* Mg<sub>2</sub>Ni<sub>3</sub>Ga (space group No. 166), ε_[1-100] = +4.5%, uniaxial: LDA density of states within about 0.2 eV of the Fermi level 0.461 states/eV per atom, energy relative to the unstrained cell 14.96 meV/atom, uniaxial stress, positive in tension 7.920 GPa
* orthorhombic MnP (space group Pnma): PBE density of states within about 0.2 eV of the Fermi level 0.525 states/eV per atom, spin polarisation near the Fermi level -49.26 %, largest spin moment on one atom 1.491 μB; vs experimental value: ordered moment = 1.3 μB (for Mn)
* cubic perovskite calcium ruthenium trioxide: PBEsol (remark: doubtful) density of states within about 0.2 eV of the Fermi level 0.551 states/eV per atom
* HfVMn (space group No. 74), ε_[001] = -1%, uniaxial: PBE density of states within about 0.2 eV of the Fermi level 0.678 states/eV per atom, energy relative to the unstrained cell 0.756 meV/atom, uniaxial stress, positive in tension -1.550 GPa
* YAu2P2 (space group I4/mmm), on the lattice of YNi2P2: LAK density of states within about 0.2 eV of the Fermi level 0.345 states/eV per atom
* SnSi<sub>2</sub>CGe<sub>2</sub> (space group No. 156): r2SCAN density of states within about 0.2 eV of the Fermi level 0.260 states/eV per atom
* AgCuNiSn (space group No. 25), ε_[001] = +1.5%, uniaxial: PBE density of states within about 0.2 eV of the Fermi level 0.432 states/eV per atom, energy relative to the unstrained cell 0.672 meV/atom, uniaxial stress, positive in tension 1.052 GPa
* neodymium cuprate (Nd<sub>2</sub>CuO<sub>4</sub>) (space group No. 139), +4.5% strain along the [100] axis, no transverse cell relaxation: PBEsol density of states within about 0.2 eV of the Fermi level 1.640 states/eV per atom, spin polarisation near the Fermi level 95.11 %, largest spin moment on one atom 2.731 μB, energy relative to the unstrained cell 20.08 meV/atom, uniaxial stress, positive in tension 10.97 GPa; vs experimental value: Nd2CuO4 (I4/mmm): ordered moment = 1.3 μB (for Nd, roughly, at 0.4 K, by neutron scattering, on a single crystal)
* Ta2NbWRu4 (space group P4mm), at 4 GPa: PBEsol density of states within about 0.2 eV of the Fermi level 0.938 states/eV per atom
* orthorhombic NiGe (space group Pnma): PBE density of states within about 0.2 eV of the Fermi level 0.296 states/eV per atom
* ordered Ge<sub>1.5</sub>Si<sub>1.5</sub>C (space group No. 156): LDA density of states within about 0.2 eV of the Fermi level 0.220 states/eV per atom
* HfTiWN<sub>3</sub> (space group No. 156): WC density of states within about 0.2 eV of the Fermi level 0.461 states/eV per atom
* PtAu<sub>4</sub> (space group No. 229): PBEsol (remark: doubtful) density of states within about 0.2 eV of the Fermi level 0.460 states/eV per atom
* PtAl2 (space group I4/mmm), -1% biaxial strain in the (001) plane: LDA density of states within about 0.2 eV of the Fermi level 0.237 states/eV per atom, mean Fermi velocity 9.734 10⁵ m/s
* tungsten carbide (WC) (space group No. 186): r2SCAN density of states within about 0.2 eV of the Fermi level 0.235 states/eV per atom
* NbMnPb2Si2 (space group C2/m): revPBE density of states within about 0.2 eV of the Fermi level 0.598 states/eV per atom, spin polarisation near the Fermi level -23.11 %, largest spin moment on one atom 3.647 μB
* CrZn<sub>2</sub>Te<sub>3</sub> (space group No. 44), 1.5 GPa: PBEsol density of states within about 0.2 eV of the Fermi level 0.394 states/eV per atom, spin polarisation near the Fermi level 100 %, largest spin moment on one atom 4.148 μB
* Cd3Al2Sn3C2 (space group P-6m2), at 3 GPa: r2SCAN density of states within about 0.2 eV of the Fermi level 0.398 states/eV per atom
* ordered NaMg<sub>0.5</sub>Cd<sub>0.5</sub> (space group No. 194), ε_[1-100] = +3%, uniaxial: LDA density of states within about 0.2 eV of the Fermi level 0.488 states/eV per atom, energy relative to the unstrained cell 1.802 meV/atom, uniaxial stress, positive in tension 0.700 GPa
* titanium aluminide (TiAl) (space group No. 166): RPBE density of states within about 0.2 eV of the Fermi level 1.116 states/eV per atom, mean Fermi velocity 2.782 10⁵ m/s
* iron selenide (FeSe), atomically thin sheet, +1.6% in-plane biaxial strain: PBE (remark: doubtful) density of states within about 0.2 eV of the Fermi level 0.639 states/eV per atom, energy relative to the unstrained cell 3.866 meV/atom, mean in-plane stress, positive in tension 1.227 N/m
* IrRhPt6 (space group P-6m2), -3.6% biaxial strain in the (0001) plane: rev-vdW-DF2 density of states within about 0.2 eV of the Fermi level 1.548 states/eV per atom
* In2O (space group Pn-3m), at 2 GPa: PBE+D3(BJ) density of states within about 0.2 eV of the Fermi level 0.510 states/eV per atom
* Zr<sub>2</sub>MoRu<sub>3</sub>Si<sub>3</sub> (space group No. 38), (001) in-plane biaxial strain of +1.5%, no out-of-plane cell relaxation: PBEsol density of states within about 0.2 eV of the Fermi level 0.616 states/eV per atom, energy relative to the unstrained cell 9.630 meV/atom, mean in-plane stress, positive in tension 7.054 GPa
* Na<sub>2</sub>ScBiSb (space group No. 129), (001) in-plane biaxial strain of +2.4%, no out-of-plane cell relaxation: PBEsol density of states within about 0.2 eV of the Fermi level 0.881 states/eV per atom, mean in-plane stress, positive in tension 2.145 GPa
* A15 Ti<sub>3</sub>Ir: PW91 density of states within about 0.2 eV of the Fermi level 1.406 states/eV per atom
* GePbCSn (space group No. 156): r2SCAN density of states within about 0.2 eV of the Fermi level 0.292 states/eV per atom
* TiNiSi4 (space group R-3m), +1% uniaxial strain along [11-20], other dimensions held: PBEsol density of states within about 0.2 eV of the Fermi level 0.348 states/eV per atom, energy relative to the unstrained cell 1.040 meV/atom, uniaxial stress, positive in tension 2.243 GPa
* Au2PbCO (space group Amm2): LAK (remark: doubtful) density of states within about 0.2 eV of the Fermi level 0.287 states/eV per atom
* C40 niobium disilicide (space group No. 181): AM05 density of states within about 0.2 eV of the Fermi level 0.391 states/eV per atom
* Zr<sub>2</sub>CoCu (space group No. 6), ε_[001] = -0.75%, uniaxial: LDA density of states within about 0.2 eV of the Fermi level 0.894 states/eV per atom, mean Fermi velocity 2.333 10⁵ m/s
* Mg<sub>2</sub>TlZn (space group No. 216): r2SCAN density of states within about 0.2 eV of the Fermi level 0.412 states/eV per atom, mean Fermi velocity 12.80 10⁵ m/s